crystal & space group & system & theory & result & measured \\
\hline
Rb$_{2}$(OH)$_{2}$·H$_{2}$O & P4$_{2}$cm & - & r2SCAN+rVV10 & formation energy -1.29 eV/atom & - \\
Ba2Ca2P2Te & R-3m & - & r2SCAN+rVV10 & density 3.80 g/cm³; energy above competing phases 7 meV/atom; cohesive energy 4.21 eV/atom & - \\
PbHgIn$_{2}$Se$_{4}$ & I222 & - & HSEsol & formation energy -0.41 eV/atom & - \\
Tl4GeTe4 & P-421c & - & hybrid DFT (HSE06) & calculated band gap 0.73 eV & - \\
Nb$_{2}$CrAu$_{2}$ & I4/mmm & - & DFT (r2SCAN) & volume 16.4 Å³/atom & - \\
Sc2MnPt & Fm-3m & - & DFT (r2SCAN) & volume 18.3 Å³/atom & - \\
LiY$_{2}$CuTe$_{4}$ & Pmc2$_{1}$ & - & DFT (r2SCAN) & formation energy -1.26 eV/atom & - \\
Tl$_{4}$Mn$_{3}$Cl$_{12}$ & I4/mmm & - & DFT (r2SCAN) & density 4.78 g/cm³; energy above competing phases 6 meV/atom; cohesive energy 3.13 eV/atom & - \\
α-aluminum(III) oxide & - & - & DFT (r2SCAN) & density 3.99 g/cm³; energy above competing phases -314 meV/atom; cohesive energy 6.45 eV/atom & density 3.97 g/cm³ (α (corundum), 298 K), cohesive energy 731 kcal/mol (corundum) \\
SrMnO$_{3}$ (strontium manganese trioxide) & Pm$\bar{3}$m & - & r2SCAN+U & largest atomic moment 2.51 μB; magnetisation 0.00 T; lead of parallel spins over the best other order -69 meV per magnetic atom & ordered moment 2.6 μB (cubic perovskite, for Mn) \\
M'-yttrium orthotantalate & P2/c & - & hybrid DFT (HSE06) & calculated least direct gap 6.12 eV & YTaO4 (C2/c): band gap 5.0 eV (transmittance) \\
CsLi$_{5}$S$_{3}$ & C2/m & - & DFT-PBE & formation energy -1.26 eV/atom & - \\
Al$_{2}$CrS$_{4}$ & I222 & - & DFT (r2SCAN) & volume 21.5 Å³/atom & - \\
tetragonal yttrium orthoniobate & - & - & hybrid DFT (HSE06) & calculated band gap 5.45 eV & YNbO4 (C2/c): band gap 4.1 eV (powder, absorption edge and luminescence excitation) \\
LuFeB$_{4}$ & Cmmm & - & DFT (r2SCAN) & formation energy -0.62 eV/atom & - \\
CrI$_{2}$ (chromous iodide) & Pnnm & - & r2SCAN+U+rVV10 & formation energy -0.55 eV/atom & CrI2 (phase not stated): formation enthalpy -158.2 kJ/mol (298 K) \\
RbMnH$_{3}$ & P6$_{3}$/mmc & - & r2SCAN+rVV10 & formation energy -0.18 eV/atom & - \\
Pr$_{2}$Ga & P6$_{3}$/mmc & - & DFT (r2SCAN) & density 6.81 g/cm³; energy above competing phases 56 meV/atom; states at Fermi level 1.23 per eV per atom & - \\
CuCr2O4 & I41/amd & - & DFT (r2SCAN) & lead of the best altermagnetic order over the best other 1.3 meV per magnetic atom; mean altermagnetic splitting 0.039 eV; largest altermagnetic splitting 0.25 eV & - \\
Cr$_{3}$ReB$_{2}$ & Pma2 & - & DFT (r2SCAN) & volume 10.0 Å³/atom & - \\
KAuS$_{2}$ & Pmmm & NM calculation & DFT (r2SCAN) & density 4.75 g/cm³; cohesive energy 3.22 eV/atom & - \\
Cs$_{2}$NiFeO$_{4}$ & Cmc2$_{1}$ & - & r2SCAN+U & volume 19.4 Å³/atom & - \\
Tl$_{2}$PdCl$_{4}$ & P4/mmm & gap: HSE06, wavelength: 1550, thickness: 500 & PBE with spin-orbit coupling, by independent particles and with the shift to HSE06's gap, at long wavelengths & long-wave refractive index by independent particles with spin-orbit coupling 2.06; long-wave birefringence by independent particles with spin-orbit coupling 0.135 & - \\
FeIrF$_{6}$ & R$\bar{3}$ & - & r2SCAN+U fit to orders, mean field & mean-field Curie temperature by the fit to orders 10 K & - \\
CoFeS$_{2}$ & R3m & - & DFT (r2SCAN) & volume 18.3 Å³/atom & - \\
TaTe$_{4}$I & P$\bar{1}$ & - & hybrid DFT (HSE06) & calculated band gap 0.68 eV & - \\
MnFeRh$_{2}$ & Fm$\bar{3}$m & - & DFT (r2SCAN) & calculated band gap 0.00 eV & - \\
BaRhSF & P4/nmm & - & DFT-PBE & largest atomic moment 0.72 μB; magnetisation 0.15 T; size of the spin polarisation at Fermi level 40 %; lead of parallel spins over the best other order 0.0 meV per magnetic atom & - \\
Li$_{2}$SrTe$_{2}$ & I4/mmm & - & DFT-PBE & formation energy -1.24 eV/atom & - \\
RhVO$_{4}$ (rhodium orthovanadate) & Pmmn & - & hybrid DFT (HSE06) & calculated band gap 0.97 eV & - \\
CaFe3C & Pm-3m & - & DFT (r2SCAN) & volume 13.4 Å³/atom & - \\
LuIr(BO$_{3}$)$_{2}$ & R$\bar{3}$ & - & DFT (r2SCAN) & magnetic moment 0.00 μB/atom & - \\